{"formula": "GaB₃N₃P", "sg": "Pmm2, No. 25", "xc": "PBE0@PBE", "computed band gap Eg [eV]": 3.02}
{"formula": "gamma-CuTi-type AgZr", "case": "(100)-plane biaxial strain: -1%", "xc": "DFT-LDA", "atomic volume [Å³/atom]": 18.7, "measured": "unstrained AgZr (P4/nmm): volume 19.85 Å³/atom (diffraction)"}
{"formula": "TaZrGe₂", "sg": "R-3m, No. 166", "xc": "PET-OMat-S (machine-learned potential)", "remark": "without LO-TO splitting", "top zone-centre optical mode [1/cm]": 244}
{"formula": "hafnium oxide", "sg": "Pca2₁, No. 29", "case": "(001)-plane biaxial strain: +3%", "xc": "SCAN", "me* [m_0]": 1.91}
{"formula": "lead chloride", "case": "sheet", "xc": "PW91", "me* [m_0]": 0.46}
{"formula": "CaB₂SnO₆", "sg": "R-3, No. 148", "xc": "AM05", "remark": "doubtful", "directionally averaged hole effective mass (harmonic mean) [m_0]": 2.801}
{"formula": "CoSbO4", "sg": "I-4m2", "case": "-0.8% biaxial strain in the (100) plane", "xc": "SevenNet-l3i5 (machine-learned potential)", "strain energy per atom [meV/atom]": 0.992, "mean in-plane stress σ∥ (positive = tensile) [GPa]": -1.599}
{"formula": "CdHgZn2S4", "sg": "Cm", "xc": "MACE-MPA-0 (machine-learned potential)", "ΔEf [eV per atom]": -0.57}
{"formula": "Ti₂PbSrO₆", "sg": "P4mm, No. 99", "case": "under 7.5 GPa pressure", "xc": "GGA-PBE", "relative volume change [%]": -7.379}
{"formula": "Cd₂ScSbO₆", "sg": "Fm-3m, No. 225", "xc": "MACE-MPA-0 (machine-learned potential)", "remark": "without LO-TO splitting", "top zone-centre optical mode [1/cm]": 819}
{"formula": "Ge₂SeTe", "case": "sheet", "xc": "HSE06@PBE", "computed band gap Eg [eV]": 0.97}
{"formula": "molybdenum sulfide selenide", "sg": "P-3m1, No. 164", "xc": "rev-vdW-DF2", "atomic volume [Å³/atom]": 19.1}
{"formula": "GaIn₃P₄", "sg": "P-4m2, No. 115", "case": "(001)-plane biaxial strain: -0.8%", "xc": "GFN1-xTB (tight binding)", "remark": "without LO-TO splitting", "top zone-centre optical mode [1/cm]": 365}
{"formula": "Ru₂NbTa", "sg": "P4mm, No. 99", "xc": "r2SCAN meta-GGA", "electronic DOS in a window of about ±0.4 eV centered on the Fermi energy [states/eV per atom]": 0.759}
{"formula": "Sn₂LaNaO₆", "sg": "C2/m, No. 12", "xc": "MACE-MPA-0 (machine-learned potential)", "remark": "without LO-TO splitting", "top zone-centre optical mode [1/cm]": 695}
{"formula": "Al₃In₃Sc₂N₈", "sg": "Cmm2, No. 35", "case": "sheared by +1.5% between the [100] and [001] axes", "xc": "HSE06 hybrid DFT", "computed direct band gap [eV]": 2.625}